DFT results

corundum-type Co4Nb2O9 by r²SCAN+rVV10, with PBEsol+U's ε∞ → εs 22 [observed: static permittivity 11 (ceramic, at microwave frequency)]
barium lithium fluoride [Pm-3m, No. 221] by HSE06 → εs 16 [observed: static permittivity 11.71 (cubic)]
Ba3MgNb2O9 [P-3m1] by BLYP → εs 75 [observed: static permittivity 31 (ceramic, at microwave frequency)]
chalcopyrite ZnGeP2 [I-42d] by r²SCAN+rVV10 → εs 12 [observed: static permittivity 11.48 (chalcopyrite)]
copper sulphate [Pnma, No. 62] by PBE0 → εs 8 [observed: static permittivity 10.3 (293 K, anhydrous)]
beryllonite (NaBePO4) [P21/c] by PBE0 → εs 7
calcite calcium carbonate [R-3c, No. 167] by revPBE+D3 → εs 9 [observed: static permittivity 8 (calcite)]
alpha-tellurium(IV) oxide [P41212, No. 92] by PBE+D3 → εs 26 [observed: static permittivity 23.44 (single crystal)]
monoclinic double perovskite Sr2InNbO6 by PBE+D3 → εs 27 [observed: Sr2InNbO6 (phase not stated): static permittivity 26 (ceramic, microwave frequency)]
wurtzite gallium mononitride [P63mc, No. 186] by r²SCAN0 → εs 9 [observed: static permittivity 8.9 (wurtzite, 298 K)]
chalcopyrite cadmium germanium diphosphide by r²SCAN+D4 → εs 13 [observed: static permittivity 12.02 (chalcopyrite)]
cristobalite-type BPO4 [I-4] by B3LYP → εs 5
B1 rubidium chloride by BLYP → εs 6 [observed: static permittivity 5.2 (NaCl type)]
stibnite antimony(III) sulfide by LDA → εs 78 [observed: static permittivity 180 (along c)]
double perovskite Ca2InNbO6 by B3LYP → εs 32 [observed: Ca(In0.5Nb0.5)O3 (alloy, perovskite): static permittivity 30 (ceramic, microwave frequency)]
aluminium molybdate [P21/c, No. 14] by r²SCAN+rVV10 → εs 7
neodymium aluminum oxide perovskite [R-3c, No. 167] by RPBE → εs 31 [observed: static permittivity 22.3 (ceramic, at 10 GHz)]
chalcopyrite CdSiAs2 [I-42d] by r²SCAN+D4 → εs 14
zircon-type ZrSiO4 by r²SCANh → εs 12 [observed: static permittivity 12 (tetragonal)]
BiMg2VO6 [Pnma, No. 62] by r²SCAN+D3 → εs 12
B1 rubidium bromide by PBE0 → εs 5 [observed: static permittivity 5 (at 2 MHz)]
Bi4O3(BO3)2 [P21/c, No. 14] by PBE+D3 → εs 35
cubic zinc monoselenide by PBE → εs 11 [observed: static permittivity 9.2 (300 K)]
tetragonal calcium wolframate by PBE+D3 → εs 11 [observed: static permittivity 10.7 (powder, microwave permittivity measurement)]